Simulation summary

## antiperovskite InNSc₃ in Pm3̄m
DFT (PBEsol) results
crystallographic density Dx: 5.071 g/cm3
mean nearest-neighbour distance: 2.393 Å
a: 4.420 Å
average Sc-site bond length (2 nearest neighbors): 2.210 Å
experiment: a = 4.45 Å (powder)

## Co₃Ru₂W in P3m1
DFT (PBEsol) results
crystallographic density Dx: 12.58 g/cm3
mean nearest-neighbour distance: 2.500 Å
a: 2.650 Å
c lattice constant: 12.21 Å
average W-site bond length (12 nearest neighbors): 2.651 Å

## GeO₈Si₂Zr in C2
r2SCAN meta-GGA results
crystallographic density Dx: 2.956 g/cm3
mean nearest-neighbour distance: 1.660 Å
a: 7.338 Å
b-axis lattice constant: 7.295 Å
c lattice constant: 7.306 Å
cell angle beta (conventional cell): 91.02 °

## CN₂TaV₂ in P3m1
DFT (PBE) results
crystallographic density Dx: 9.226 g/cm3
mean nearest-neighbour distance: 2.113 Å
a: 2.862 Å
c lattice constant: 8.192 Å
average V-site bond length (6 nearest neighbors): 2.105 Å

## NaLi3S2 in Fd-3m
DFT-LDA results
crystallographic density Dx: 1.880 g/cm3
mean nearest-neighbour distance: 2.391 Å
a: 11.51 Å
average Li-site bond length (2 nearest neighbors): 2.311 Å

## Hf₂LaO₆Rb in P4/mmm
DFT (PBEsol) results
crystallographic density Dx: 8.211 g/cm3
mean nearest-neighbour distance: 2.204 Å
a: 4.080 Å
c lattice constant: 8.227 Å
average Hf-site bond length (6 nearest neighbors): 2.059 Å

## B1 zinc telluride
DFT (PBE) results
crystallographic density Dx: 6.667 g/cm3
mean nearest-neighbour distance: 2.886 Å
a: 5.772 Å
average Zn-site bond length (6 nearest neighbors): 2.886 Å
experiment: ZnTe (zincblende, F-43m): density 5.6 g/cm³ (300 K)

## HfZrGeSiSe8 in I-4
DFT (PBE) results
crystallographic density Dx: 6.046 g/cm3
mean nearest-neighbour distance: 2.474 Å
a: 6.268 Å
c lattice constant: 14.01 Å
mean distance between the Se site and its first-shell neighbors: 2.423 Å

## NiPd in R3̄m
DFT (PBEsol) results
crystallographic density Dx: 10.76 g/cm3
mean nearest-neighbour distance: 2.589 Å
a: 2.655 Å
c lattice constant: 12.52 Å
average Pd-site bond length (12 nearest neighbors): 2.622 Å

## iron(II) oxide (FeO) in P4₂/mmc
DFT (PBE) results
remark: not the ground state
crystallographic density Dx: 5.825 g/cm3
mean nearest-neighbour distance: 1.915 Å
a: 2.797 Å
c lattice constant: 5.234 Å
min. NN distance for Fe: 1.915 Å
experiment: FeO (wüstite, NaCl type, Fm-3m): density 5.7 g/cm³ (iron-deficient Fe1-xO)

## ordered Cd₀.₆Mg₀.₄S in R3m
DFT (PBE) results
crystallographic density Dx: 3.644 g/cm3
mean nearest-neighbour distance: 2.506 Å
a: 4.132 Å
c lattice constant: 50.50 Å
average Mg-site bond length (4 nearest neighbors): 2.488 Å

## As₄Na₄SbTa in I222
DFT (PBE) results
crystallographic density Dx: 3.958 g/cm3
mean nearest-neighbour distance: 2.715 Å
a: 6.780 Å
b-axis lattice constant: 7.141 Å
c lattice constant: 12.03 Å
average Ta-site bond length (4 nearest neighbors): 2.482 Å

## zinc-blende hafnium carbide, uniaxially strained by +3% along [001]
DFT (PBEsol) results
crystallographic density Dx: 10.01 g/cm3
mean nearest-neighbour distance: 2.174 Å
minimum first-shell distance around C: 2.174 Å
d_max from C to its first coordination shell: 2.174 Å
average lateral strain: -1.372 %
experiment: unstrained HfC (Fm-3m): density 12.7 g/cm³ (ceramic, 298 K)

## diamond cubic Si in Fd-3m
DFT (PBE) results
crystallographic density Dx: 2.273 g/cm3
mean nearest-neighbour distance: 2.371 Å
a: 5.475 Å
average Si-site bond length (4 nearest neighbors): 2.371 Å
experiment: density 2.33 g/cm³ (cubic, 298 K), a = 5.43 Å (298 K)

## Cr₂N₅Nb₂Zr in Imm2
DFT (PBE) results
remark: not the ground state
crystallographic density Dx: 7.222 g/cm3
mean nearest-neighbour distance: 2.125 Å
a: 3.090 Å
b-axis lattice constant: 4.379 Å
c lattice constant: 15.33 Å
average Cr-site bond length (6 nearest neighbors): 2.128 Å

## Fe₇N₂Ni in P4/mmm
DFT (PBE) results
crystallographic density Dx: 7.354 g/cm3
mean nearest-neighbour distance: 2.043 Å
a: 3.775 Å
c lattice constant: 7.570 Å
average Ni-site bond length (12 nearest neighbors): 2.660 Å